Calculated properties

At the PBEsol level, c-boron nitride (+3% uniaxial strain along [111], other dimensions held) shows an energy relative to the unstrained cell of 14.54 meV/atom and a uniaxial stress, positive in tension of 27.05 GPa. According to PBEsol, PtNiGeSi (Pmc2_1, #26) (+1% uniaxial strain along [001]) has a longest distance from Pt to its first shell of neighbours of 2.880 Å and a mean transverse strain of -0.346 %. According to r2SCAN+rVV10, InGaSe2 (I4cm, #108) (remark: doubtful: it includes the strain energy of another functional's geometry) has a formation energy of -0.62 eV per atom. At the MACE-MPA-0 (machine-learned potential) level, InGa3N2As2 (Pm) (+1% uniaxial strain along [010]) shows an energy relative to the unstrained cell of 0.450 meV/atom and a uniaxial stress, positive in tension of 0.800 GPa. According to PBEsol, TaNbO5 (P2/m, #10) (+0.5% biaxial strain in the (100) plane) (remark: doubtful) has an electron effective mass of 0.64 electron masses. At the GW (G0W0@PBEsol) level, H2HfTeO6 (R-3, #148) shows a calculated band gap of 4.91 eV. At the vdW-DF-C09 level, Cd2AgIn (F-43m) (remark: without LO-TO splitting) shows a highest zone-center phonon of 130 cm⁻¹. At the PBEsol level, BaCaYAsO6 (F-43m) (remark: doubtful) shows an electron effective mass of 0.41 electron masses. At the r2SCAN+D4 level, 6H-silicon carbide (P6_3mc, #186) (started as P63mc) (remark: doubtful: it includes the strain energy of another functional's geometry) shows a formation energy of -0.38 eV per atom. When it is measured, the formation enthalpy is -65.2 kJ/mol, or -0.338 eV/atom (6H, 298 K). At the PET-OMAD-S (machine-learned potential) level, MgZnSi2O6 (Cm, #8) (+1% biaxial strain in the (100) plane) shows an energy relative to the unstrained cell of 1.842 meV/atom and a mean in-plane stress, positive in tension of 2.839 GPa. According to rev-vdW-DF2, WMoTe4 (P-6m2) (at 6 GPa) (remark: without LO-TO splitting) has a highest zone-center phonon of 294 cm⁻¹. According to PBEsol, MnFe2 (P-3m1, #164) (-4.5% biaxial strain in the (0001) plane) has a calculated band gap of 0.00 eV. According to PBEsol, MgZn3O4 (P3m1) (remark: doubtful) has a mean electronic relative permittivity of 4.494 and a long-wavelength refractive index (mean over directions) of 2.120. According to PBE, W3ReSe8 (P-6m2, #187) has a magnetic moment of 0.00 μB per atom. At the MACE-MPA-0 (machine-learned potential) level, FeNiB (Ima2, #46) shows a volume of 8.9 Å³ per atom. At the PBE level, DyCr6In2Sn4 (Cmmm, #65) shows a formation energy of 0.09 eV per atom. According to PBE, MgNi3O4 (R-3m) (at 1.5 GPa) has a largest spin moment on one atom of 1.351 μB. According to HSE06@PBE, GeHf5N8 (F-43m) has a calculated smallest direct gap of 1.872 eV. At the PBEsol level, TaSi5Ge6 (P-4m2) (at 2 GPa) shows a volume of 21.3 Å³ per atom. According to PBE, Pb2SnHfO6 (R3m, #160) (-1.5% uniaxial strain along [11-20]) has a volume of 14.4 Å³ per atom. At the GFN1-xTB (tight binding) level, hcp copper (+2.25% biaxial strain in the (10-10) plane, other dimensions held) shows an energy relative to the unstrained cell of 7.188 meV/atom and a mean in-plane stress, positive in tension of 3.107 GPa. According to r2SCAN+rVV10, CsCl-type TiRh has a density of states within about 0.2 eV of the Fermi level of 1.387 states/eV per atom. At the PBE level, Hf4ZrCN4 (R3m, #160) (+1% biaxial strain in the (0001) plane) shows a density of states within about 0.2 eV of the Fermi level of 0.312 states/eV per atom, an energy relative to the unstrained cell of 3.383 meV/atom and a mean in-plane stress, positive in tension of 4.683 GPa. At the PBEsol level, Ni2Al5 (R-3m) (+0.8% biaxial strain in the (0001) plane) shows a density of states within about 0.2 eV of the Fermi level of 0.394 states/eV per atom, an energy relative to the unstrained cell of 1.345 meV/atom and a mean in-plane stress, positive in tension of 1.856 GPa. According to PBEsol, Zn3HgTe4 (P6_3mc, #186) has a lowest optical phonon at the zone centre (negative if imaginary) of 25.78 cm⁻¹. According to PBE, DyIrCo2 (R-3m, #166) has a lattice constant a of 5.048 Å and a lattice constant c of 25.30 Å. At the PBE level, dinickel germanide (P6_3/mmc, #194) (at 10 GPa) shows a lattice constant a of 3.971 Å, a lattice constant c of 4.991 Å, a density of 9.259 g/cm³ and a mean distance to the nearest neighbour of 2.360 Å. In experiments on Ni2Ge (B8_1, P63/mmc) at ambient pressure, a = 3.934, c = 5.056 Å. At the CHGNet 0.3.0 (machine-learned potential) level, Cd2TeSe (P-4m2, #115) (-3% biaxial strain in the (001) plane) shows a lowest optical phonon at the zone centre (negative if imaginary) of 19.76 cm⁻¹. At the revPBE level, 3R-copper indium oxide (-2% biaxial strain in the (0001) plane) shows a volume of 14.4 Å³ per atom. In the lab, unstrained CuInO2 (R-3m) shows a volume of 13.60 Å³/atom (diffraction). According to PET-OMat-S (machine-learned potential), Ga2InB3N6 (P3m1, #156) has a lowest optical phonon at the zone centre (negative if imaginary) of 66.06 cm⁻¹. At the GW (G0W0@PBE) level, silica (C222_1, #20) shows a calculated smallest direct gap of 8.788 eV. In the lab, SiO2 (P42/mnm) shows an optical gap of 8.75 eV (single crystal, 290 K, optical absorption threshold). At the PBE level, rock-salt aluminum nitride shows a volume of 8.5 Å³ per atom. In experiments on AlN (P63mc), the volume is 10.43 Å³/atom (diffraction).